Simulation summary

Task: estimate the DFT (PBEsol) result for triclinic PtNiPd4 (space group P1).
Answer: volume 14.1 Å³/atom

Q: What does MACE-MPA-0 (machine-learned potential) give for tetragonal IrBa2O4 (space group I4/mmm)?
A: The volume is 16.0 Å³/atom.

Task: estimate the HSE06+D3 result for Bi4TeSe3S2 (space group Cm).
Answer: volume 29.0 Å³/atom

Task: estimate the r2SCAN meta-GGA result for orthorhombic MoTi2C2N (space group Imm2).
Answer: volume 10.0 Å³/atom

Q: What does DFT (PBEsol) give for cubic Zn2SeO3 (space group Pn-3m)?
A: The volume is 12.3 Å³/atom.

Q: What does PET-MAD-S 1.6 (machine-learned potential) give for rhombohedral Ga4InAs2Sb3 (space group R3m)?
A: The volume is 27.6 Å³/atom.

Q: What does WC give for cubic MoMgCaBaO6 (space group F-43m)?
A: The volume is 12.4 Å³/atom.

Q: What does MACE-MPA-0 (machine-learned potential) give for Cd4SeS3 (space group Amm2)?
A: The volume is 28.6 Å³/atom.

Q: What does r2SCAN+D3(BJ) give for monoclinic Pt2S3Se (space group C2/m)?
A: The volume is 20.5 Å³/atom.

Task: estimate the PET-OMat-S (machine-learned potential) result for A15 triniobium tin.
Answer: volume 18.9 Å³/atom
Measurements on it find a volume of 18.42 Å³/atom (diffraction).

Task: estimate the r2SCAN meta-GGA result for monoclinic In2Au3Ag3 (space group C2).
Answer: volume 18.4 Å³/atom

Task: estimate the HSE06 hybrid DFT result for monoclinic Al2Ag3NiCu2 (space group Pm).
Answer: volume 14.5 Å³/atom

Q: What does DFT (PBEsol) give for monoclinic Mo2Y5S12 (space group C2/m)?
A: The volume is 22.0 Å³/atom.

Q: What does HSE06 hybrid DFT give for rhombohedral strontium metasilicate (space group R-3m)?
A: The volume is 10.7 Å³/atom.
When SrSiO3 (C2/c) is measured, the volume is 14.92 Å³/atom (293 K, diffraction).

Q: What does DFT (PBEsol) give for tetragonal VSc2AsO8 (space group I-4m2)?
A: The volume is 11.6 Å³/atom.

Task: estimate the PET-MAD-S 1.6 (machine-learned potential) result for orthorhombic Mo2W2VNbTa2 (space group Cmcm).
Answer: volume 16.3 Å³/atom